According to PBEsol, Y2AsBi (P4/nmm) has a heat of formation of -0.8 eV per atom.
According to PBEsol, SbGa3P2As2 (P3m1) (at 4 GPa) has a volume per atom of 22 Å³/atom.
At the r2SCAN level, YSc2AlN4 (Cmmm) (+3.6% biaxial strain in the (010) plane) shows a longest center-to-vertex distance in the Sc coordination polyhedron of 2.332 Å and a lattice strain Δd/d_0 of the (010) planes of -2.979 %.
According to HSEsol, Y3PtGa3Si2 (P-62m) has a volume per atom of 19 Å³/atom.
According to SevenNet-0 (machine-learned potential), SrNbNO2 (I4cm) has a heat of formation of -2.2 eV per atom.
At the PBEsol level, Fe2InB2 (Cmmm) shows a net magnetic moment μ of 0.0 μB per atom.
At the MACE-MPA-0 (machine-learned potential) level, CrSn4 (Im-3m) shows a G_H of 29.75 GPa, a VRH-averaged elastic modulus E of 74.01 GPa, an elastic modulus C11 of 89.41 GPa, an elastic modulus C12 of 27.58 GPa, an elastic modulus C44 of 28.99 GPa and a VRH Poisson's ratio of 0.244.
According to HSE12, CuAlSiSe4 (I-4) has an effective mass of electrons of 0.27 m0.
According to PET-OMat-S (machine-learned potential), ScAl4Sb3P2 (P1) has a heat of formation of -0.3 eV per atom.
At the rev-vdW-DF2 level, BaMgSbF (P4/nmm) shows a heat of formation of -2.0 eV per atom.
According to PET-OMat-S (machine-learned potential), Zr4Fe2Pt2Bi3Sb (C2) has a min. optical phonon freq. at Γ (imag. as negative) of 77.86 cm^-1.
According to HSE06, MgSc3Pt2 (P4/mmm) has a volume per atom of 19 Å³/atom.
According to PBEsol, D03 Fe3Ga has a min. optical phonon freq. at Γ (imag. as negative) of 212.1 cm^-1.
At the HSE06 level, GaN4 (P-1) shows a calculated VBM–CBM gap of 0.0 eV.
At the r2SCAN+rVV10 level, Pb3O4 (lead(II,IV) oxide) (Pbam) (+4.5% uniaxial strain along [010]) shows a strain energy E_s of 9.509 meV atom⁻¹ and a longitudinal stress in uniaxial tension (+) or compression (−) of 3.898 GPa.
According to r2SCAN, K2NiF2Br2 (C2/m) (remark: doubtful) has a harmonic mean of the directional hole effective masses of 3.150 m0.
According to LDA, CsRbYInO4 (P2/m) (remark: doubtful: it includes the strain energy of another functional's geometry) has a heat of formation of -2.4 eV per atom.
At the r2SCAN level, NaPbSb (P4/nmm) shows a calculated VBM–CBM gap of 0.0 eV.
According to PET-MAD-S 1.6 (machine-learned potential), Mg3Pt2AuGa3 (P-62m) (remark: doubtful: it relaxed to a cell whose proportions differ from the given one's by over 8%; without LO-TO splitting) has a top zone-centre optical mode of 230 cm^-1.
According to PBEsol, Co2Ni3Ag (P4/mmm) (-1.5% biaxial strain in the (001) plane) (remark: without LO-TO splitting) has a top zone-centre optical mode of 284 cm^-1.
At the r2SCAN level, InAlN2 (Pmn2_1) shows a lattice parameter along the a axis of 3.295 Å, a lattice constant b of 5.858 Å, a c of 5.281 Å, a crystal density of 5.533 g/cm³ and an average distance from each atom to its closest neighbor of 1.946 Å.
According to r2SCAN, LaScCu2 (P4/mmm) has a min. optical phonon freq. at Γ (imag. as negative) of 73.69 cm^-1.
According to PBEsol, BaCdO2 (R-3m) has a bulk modulus K of 100 GPa.
According to r2SCAN, Li3TaTe4 (P-43m) has a volume per atom of 36 Å³/atom.
At the PET-OMat-S (machine-learned potential) level, Ir4Bi3SbP4 (P1) shows an isotropic aggregate V_S of 2.576 km s⁻¹ and a Debye temperature (elastic) of 314.3 K.
At the r2SCAN+rVV10 level, NiCuIn4 (I422) shows a calculated VBM–CBM gap of 0.0 eV.
At the HSE06+D3(BJ) level, SeO2 (selenium dioxide) (C2/c) (remark: doubtful: it relaxed to a cell whose proportions differ from the given one's by over 8%) shows a volume per atom of 15 Å³/atom. As measured, SeO2 (P42/mbc) has a volume of 14.65 Å³/atom (173 K, diffraction).
At the HSE06 level, Ni3PdZn4As4 (P-43m) shows a calculated VBM–CBM gap of 0.0 eV.
According to r2SCAN, half-Heusler ZrRhBi (+2% biaxial strain in the (001) plane) (remark: doubtful) has an average high-frequency dielectric constant of 17.83 and a directionally averaged long-wavelength refractive index of 4.223.
At the HSE06 level, SnPt2SSe5 (P3m1) shows a calculated E_g^dir of 1.386 eV.
At the PBEsol level, Ti3TaN (Pm-3m) shows a volume per atom of 14 Å³/atom.
At the HSE06 level, Cd3ZnS2Te2 (P3m1) (at 1.5 GPa) (remark: without LO-TO splitting) shows a top zone-centre optical mode of 316 cm^-1.